Compound; Space group; System; expt.; Functional; Result
InAl3As4; Cm; (010) surface, 6.1 Å film; -; GGA-PBEsol; EA 4.47 eV
ZnCsBP2O8; No. 2; -; a = 7.506, b = 7.914, c = 8.038 Å (on the paper's own axes), density 3.545 g/cm³ (triclinic, calculated from X-ray cell); DFT-LDA; "a-axis length 7.434 Å; b lattice parameter 7.670 Å; unit-cell parameter c 7.869 Å; ρ_calc 3.738 g/cm3; avg. NN distance r_NN 1.638 Å; mean interatomic distance between phosphorus and its 4 nearest neighbouring atoms 1.539 Å"